First-principles data

* LiUO3 (space group R3c), (11-20) surface, 8.1 Å film: r2SCAN conduction band minimum below the vacuum level 3.27 eV
* sodium palladium chloride (Na2PdCl6) (space group #148), two-dimensional crystal, 2-layer slab: PBEsol conduction band minimum below the vacuum level 5.91 eV
* lithium platinum bromide (Li2PtBr6) (space group #162), two-dimensional crystal, layer number N = 1: rVV10 conduction band minimum below the vacuum level 5.35 eV
* gallium chloride (GaCl3), two-dimensional crystal: BLYP+D3 conduction band minimum below the vacuum level 4.38 eV
* Po3Ra2Sr(10-10) surface (space group #164), film thickness 13.1 Å: HISS (remark: doubtful: the cell's symmetry or starting geometry may have kept it from a lower structure) conduction band minimum below the vacuum level 2.96 eV
* Ga2STe (space group #12), two-dimensional crystal, layer number N = 1: HISS conduction band minimum below the vacuum level 3.81 eV
* yttrium aluminum oxide (YAl3O6), (100) slab, approximately 10 Å thick, indexed in the unit cell of the ordered structure: LDA conduction band minimum below the vacuum level 2.88 eV
* indium copper oxide (InCu3O2) (space group #64), (110)-oriented surface, film thickness 6.9 Å: N12 conduction band minimum below the vacuum level 3.91 eV
* lanthanum arsenide (LaAs2) (space group #14), (001)-oriented surface, film thickness 20.3 Å: HSE06 conduction band minimum below the vacuum level 3.22 eV
* STeZn2(11-20) surface (space group #160), film thickness 4.0 Å: r2SCAN conduction band minimum below the vacuum level 2.84 eV
* tin selenide (SnSe) (space group #11), two-dimensional crystal, 2-layer slab: HSE06 (remark: doubtful: the cells may differ in a second way, such as a distortion that only some of them made, so their differences needn't come from the stated change) conduction band minimum below the vacuum level 3.36 eV; vs observed: SnSe (orthorhombic (GeS-type, Pnma)): electron affinity 4.03 eV ((100) face, photoemission plus optical absorption)
* barium cobalt fluoride (BaCoF6) (space group #166), (11-20)-oriented surface, film thickness 3.6 Å: r2SCAN conduction band minimum below the vacuum level 7.49 eV
* As2In3P(100) surface (space group #119), film thickness 8.5 Å: PBEsol conduction band minimum below the vacuum level 4.05 eV
* magnesium cadmium mercury telluride (MgCd2Hg2Te5) (space group #44), (010)-oriented surface, film thickness 9.2 Å: HSE06 conduction band minimum below the vacuum level 3.85 eV
* lead tin selenide (Pb3Sn2Se5) (space group #166), (11-20)-oriented surface, film thickness 8.5 Å: HSE06 conduction band minimum below the vacuum level 3.37 eV
* yttrium oxide (YO2) (space group #12), (010)-oriented surface, film thickness 7.4 Å: PBEsol conduction band minimum below the vacuum level 1.36 eV
* CuHg2InSe4 (space group Cm), (010) surface, 8.4 Å film: PBEsol conduction band minimum below the vacuum level 4.47 eV
* Br2F3Tl5(010) surface (space group #12), film thickness 4.3 Å: PBEsol conduction band minimum below the vacuum level 1.85 eV
* Al3As5BIn(11-20) surface (space group #160), film thickness 7.9 Å: HISS conduction band minimum below the vacuum level 3.94 eV
* indium aluminum telluride (InAlTe3) (space group #14), (010)-oriented surface, film thickness 16.2 Å: TASK (remark: doubtful: the cells may differ in a second way, such as a distortion that only some of them made, so their differences needn't come from the stated change) conduction band minimum below the vacuum level 4.21 eV
* Pb3Sn2STe4 (space group R3m), (11-20) surface, 8.9 Å film: LDA conduction band minimum below the vacuum level 3.88 eV
* alpha-O4TeV(001) surface (space group #14), film thickness 6.0 Å: HSE12 conduction band minimum below the vacuum level 3.22 eV
* Mo5S7SeTe2 (space group Cm), sheet, 1 layer: rVV10 (remark: doubtful) conduction band minimum below the vacuum level 4.25 eV
* barium magnesium yttrium oxide (BaMgY2O5) (space group #71), (100)-oriented surface, film thickness 3.8 Å: HSE12 conduction band minimum below the vacuum level 1.26 eV